GeS2 (I-42d) by rSCAN → energy of formation -0.42 eV/atom; vs experimental value: GeS2 (P21/c): formation enthalpy -125 kJ/mol (at 298 K, by fluorine bomb calorimetry)
FePtCo2Pd8 (Pm) by HSE06 (remark: doubtful: it includes the strain energy of another functional's geometry) → energy of formation -0.26 eV/atom
B8 AlP by PBEsol → energy of formation -0.41 eV/atom; vs experimental value: AlP (F-43m): formation enthalpy -39.3 kcal/mol (298 K)
UCuSn (P63/mmc) by r²SCAN → energy of formation -0.14 eV/atom